compound; symmetry; system; experiment; theory; remark; result
Sn2HfO4; P42/mbc, #135; -; -; DFT (r2SCAN); -; bulk modulus 64 GPa
ThCr2Ge2; I4/mmm, #139; 7.5 GPa; -; r2SCAN+rVV10; -; net magnetic moment 0.00 μB per atom
Hg4SrAs2; R-3m, #166; -; -; PET-MAD-S 1.6 (machine-learned potential); -; formation energy -0.17 eV per atom
Ti2Ta2Nb2C3; C2/m, #12; uniaxial strain ε = -1.5% along [100]; -; DFT-PBEsol; -; calculated band gap 0.00 eV
GaBiSe2; C2/c, #15; -; -; BEEF-vdW; -; calculated band gap 0.00 eV
In7Sn5; Pmm2; -; -; WC; doubtful; density of states within about 0.4 eV of the Fermi level 0.449 states/eV per atom
MnFe6Co; P4/mmm, #123; -; -; DFT-PBEsol; -; "lattice constant a 3.939 Å; lattice constant c 5.585 Å; density 8.602 g/cm³; mean distance to the nearest neighbour 2.412 Å; shortest distance from Co to its first shell of neighbours 2.419 Å; longest distance from Co to its first shell of neighbours 2.419 Å"
MnP; Pnma, #62; -; formation enthalpy -27 kcal/mol (298 K); DFT (LDA); doubtful: it includes the strain energy of another functional's geometry; formation energy -0.72 eV per atom
C18H10Cl2; P-1, #2; -; volume 10.80 Å³/atom (293 K, diffraction); rVV10; -; volume 10.3 Å³ per atom
TaWB; P4/mbm, #127; -; -; BLYP; -; calculated band gap 0.00 eV
rutile VO2; P42/mnm; -1.2% uniaxial strain along [110]; "unstrained VO2 (rutile, P42/mnm): a = 4.53, c = 2.869 Å (high-temperature tetragonal phase); unstrained VO2 (tetragonal, P42/mnm): density 4.65 g/cm³ (theoretical density)"; DFT (r2SCAN); -; "lattice constant a 4.517 Å; lattice constant c 2.848 Å; density 4.742 g/cm³; mean distance to the nearest neighbour 1.910 Å; shortest distance from O to its first shell of neighbours 1.905 Å; longest distance from O to its first shell of neighbours 1.928 Å"
KLaHf2O6; Amm2, #38; -; -; TPSS; -; hole mass (harmonic mean over directions) 1.357 m_e
TiCr2VC2; P63/mmc, #194; -; -; DFT (r2SCAN); doubtful; "density of states within about 0.4 eV of the Fermi level 0.608 states/eV per atom; spin polarisation near the Fermi level -9.81 %; largest spin moment on one atom 1.696 μB"
CoHfF6; R-3, #148; -; -; hybrid DFT (HSE06); -; net magnetic moment 0.38 μB per atom
Au3AsSe4; P-43m, #215; -; -; DFT (LDA); -; density of states within about 0.2 eV of the Fermi level 0.512 states/eV per atom
RuNiAl2; P4/mmm, #123; -; -; DFT-PBEsol; -; elastic Debye temperature 558.7 K
Sr2CdO3; I4/mmm, #139; -; -; vdW-DF-C09; -; "elastic constant C33 221.2 GPa; elastic constant C44 52.63 GPa; Poisson's ratio (Hill average) 0.261; longitudinal speed of sound in a polycrystal 5.630 km/s; transverse speed of sound in a polycrystal 3.203 km/s; elastic Debye temperature 425.1 K"
Ti3InN; Pm-3m, #221; uniaxial strain ε = -0.8% along [001]; -; WC; -; calculated band gap 0.00 eV
SnH3Br; Cmc21, #36; -; -; MACE-MPA-0+D3(BJ) (machine-learned potential); "doubtful: it relaxed to a cell whose proportions differ from the given one's by over 8%; without LO-TO splitting"; highest zone-center phonon frequency 1985 cm⁻¹
C6H8Al2O4; P-1; -1% uniaxial strain along [001]; -; rVV10; doubtful; hole mass (harmonic mean over directions) 1.240 m_e
Al4NSb3; Cm, #8; -; -; DFT (r2SCAN); -; volume 25.1 Å³ per atom
BaMgBiTaO6; F-43m, #216; -; -; BEEF-vdW; -; formation energy -2.47 eV per atom
tetragonal HfO2; -; -; HfO2 (monoclinic, P21/c): smallest direct gap 5.61 eV (powder, 300 K, diffuse reflectance); hybrid DFT (HSE06); -; calculated smallest direct gap 6.450 eV
PbCdSn2S4; Imma; -; -; DFT (r2SCAN); -; "density 5.913 g/cm³; mean distance to the nearest neighbour 2.854 Å; lattice constant a 8.155 Å; lattice constant b 8.177 Å; lattice constant c 11.54 Å; mean distance from the S site to its 6 nearest neighbours 2.888 Å"